Calculated properties

Formula, Space group, System, Functional, Volume [Å³ per atom], lab value
Ga6Ni9YEu2, P6/mmm, -, PBE+U, 15.6, -
AlGaAsSb, P3m1, +1.6% (0001) biaxial strain, PET-OMat-S (machine-learned potential), 27.4, -
defect chalcopyrite Al2CdTe4, -, under uniaxial strain of -1% in the [100] direction, PBE, 33.5, -
NbMoCN, R3m, -, MACE-MPA-0 (machine-learned potential), 10.7, -
Ni3In2S2, R-3m, -, SevenNet-l3i5 (machine-learned potential), 16.5, -
AgMo, Cmmm, under uniaxial strain of -1.2% in the [100] direction, MACE-MPA-0 (machine-learned potential), 16.6, -
Pb2Mo, P6422, -, EAM (force field), 25.5, -
CoRu3Si8, R-3m, -, PBE, 14.5, -
Al3PSb2, I-4m2, -, PBE, 26.8, -
ordered ZnS0.4Se0.6, I-4m2, -, PBE, 22.2, -
Hf2ZrTiO8, R3m, -, SevenNet-0 (machine-learned potential), 10.7, -
rock-salt RbBr, -, -, LDA, 37.7, volume = 40.65 Å³/atom (diffraction)
Sn8ZnNi, C222, -0.75% (100) biaxial strain, PET-MAD-S 1.6 (machine-learned potential), 24.0, -
rhombohedral double perovskite IrLaBa2O6, -, +1.2% (0001) biaxial strain, PET-OMat-S (machine-learned potential), 16.3, -
D022 Al3V, -, -, LDA, 14.0, -
ordered LiBr0.75Cl0.25, Pm-3m, -, PBEsol, 19.0, -
Ti5Al2C3, R-3m, -1% biaxial strain in the (10-10) plane, PET-MAD-S 1.6 (machine-learned potential), 13.0, -
Zn2CdMgO4, Amm2, -, PET-OMat-S (machine-learned potential), 14.0, -
In2O, Pn-3m, -, PBE+U, 22.6, -
MnSiN2, Pna21, in the ferromagnetic phase, r²SCAN, 10.9, MnSiN2 (Pna21): volume = 10.83 Å³/atom (diffraction)
bct Sn, I4/mmm, -, WC, 26.2, volume = 29.51 Å³/atom (diffraction)
rock-salt CsCl, Fm-3m, +1% uniaxial strain along [111], PBEsol, 41.2, unstrained CsCl (Fm-3m): volume = 43.24 Å³/atom (diffraction)
SrSbSe2F, P4/nmm, -2.4% (001) biaxial strain, SevenNet-l3i5+D3(BJ) (machine-learned potential), 23.1, -
hexagonal InNi2, P63/mmc, -, revPBE, 14.4, volume = 12.97 Å³/atom (diffraction)